Q: What does HSE06 give for triclinic Bi4MgO8 (space group P-1) (-1% biaxial strain in the (001) plane)?
A: The volume is 15.1 Å³/atom.

Q: What does r2SCAN+SOC give for orthorhombic Al2Rh (space group Cmcm)?
A: The volume is 14.0 Å³/atom.

Q: What does SG4 give for trigonal Zn5HgMg2Se8 (space group P3m1)?
A: The volume is 24.0 Å³/atom.

Q: What does HSE06 give for Y2PdAg (space group P4/mmm) (+1% biaxial strain in the (110) plane)?
A: The volume is 23.1 Å³/atom.

Experimentally, CaMoO4 (I41/a) has a volume of 12.99 Å³/atom (298 K, diffraction).
Q: What does r2SCAN give for tetragonal calcium molybdate (space group I41/amd)?
A: The volume is 15.0 Å³/atom.

Task: estimate the HISS+SOC result for SrMgCuSi2 (space group I-4m2).
Answer: volume 19.8 Å³/atom

Q: What does r2SCAN give for monoclinic SnMnCu2OSe3 (space group Cm)?
A: The volume is 20.4 Å³/atom.

Task: estimate the PBEsol result for monoclinic HgSr2O2Cl2 (space group C2/m) (-0.5% biaxial strain in the (001) plane).
Answer: volume 21.5 Å³/atom

Task: estimate the r2SCAN+D3(BJ) result for monoclinic ScBi3S3Te3 (space group Pm).
Answer: volume 29.3 Å³/atom

Experimentally, unstrained MgSiO3 (Pbca) has a volume of 10.41 Å³/atom (diffraction).
Task: estimate the PBEsol result for HP-clinoenstatite magnesium metasilicate (-0.75% biaxial strain in the (001) plane).
Answer: volume 10.0 Å³/atom

Q: What does HSE06 give for orthorhombic Pt2CaBaO6 (space group Amm2)?
A: The volume is 12.5 Å³/atom.

Q: What does MACE-MPA-0 (machine-learned potential) give for BaPtSn3 (space group I4mm)?
A: The volume is 28.0 Å³/atom.

When RbAlO2 (Fd-3m) is measured, the volume is 15.47 Å³/atom (diffraction).
Task: estimate the r2SCAN+D3(BJ) result for tetragonal rubidium aluminate (space group I-42d).
Answer: volume 15.3 Å³/atom

Q: What does PBEsol give for Hg5S3SeTe (space group R3m)?
A: The volume is 27.7 Å³/atom.

Q: What does PBEsol give for hexagonal CoSi2Al6 (space group P-62m)?
A: The volume is 15.1 Å³/atom.

Task: estimate the r2SCAN result for tetragonal VZn2AcN4 (space group I-42m).
Answer: volume 13.2 Å³/atom

Task: estimate the HSE06 result for orthorhombic CuAg4 (space group Fmmm).
Answer: volume 16.6 Å³/atom

Task: estimate the TM result for Mg2RhAu4 (space group I4/mmm).
Answer: volume 17.7 Å³/atom

Task: estimate the rSCAN result for MgPo (space group F-43m).
Answer: volume 36.9 Å³/atom

Experiment gives Te (P3121) at ambient pressure a volume of 34.00 Å³/atom (diffraction).
Task: estimate the MS-PBEl result for cubic tellurium (space group Pm-3m) (at 4.5 GPa).
Answer: volume 29.6 Å³/atom

Q: What does HSE06 give for tetragonal Al6PtNiRh4 (space group I4/mmm)?
A: The volume is 13.1 Å³/atom.

In the lab, VO (Fm-3m) shows a volume of 8.74 Å³/atom (diffraction).
Task: estimate the PBEsol result for tetragonal vanadium monoxide (space group P4/nmm).
Answer: volume 8.7 Å³/atom

Q: What does PBEsol give for KLuRuH6 (space group F-43m)?
A: The volume is 10.1 Å³/atom.

Task: estimate the HSE06 result for rhombohedral Ti2B (space group R3m).
Answer: volume 13.1 Å³/atom

Q: What does HSE06 give for BaIr2Sn2 (space group I4/mmm)?
A: The volume is 23.7 Å³/atom.

Task: estimate the PBEsol result for monoclinic YBS3 (space group C2/m).
Answer: volume 17.5 Å³/atom

Q: What does MS-PBEl give for tetragonal PbSn4 (space group I4/m)?
A: The volume is 27.7 Å³/atom.

Task: estimate the r2SCAN result for rhombohedral LuAP (space group R-3c).
Answer: volume 9.9 Å³/atom

Q: What does N12 give for rhombohedral MoWO6 (space group R3m) (at 2 GPa)?
A: The volume is 13.7 Å³/atom.

Q: What does PBEsol give for rhombohedral Ga4In3Sb7 (space group R3m)?
A: The volume is 31.1 Å³/atom.

Q: What does optPBE-vdW give for tetragonal ZnMg5O6 (space group P-4m2)?
A: The volume is 14.9 Å³/atom.

Measurements on PtCo (P4/mmm) find a volume of 13.34 Å³/atom (diffraction).
Q: What does PBEsol give for orthorhombic PtCo (space group Pmma) (remark: not the ground state)?
A: The volume is 12.9 Å³/atom.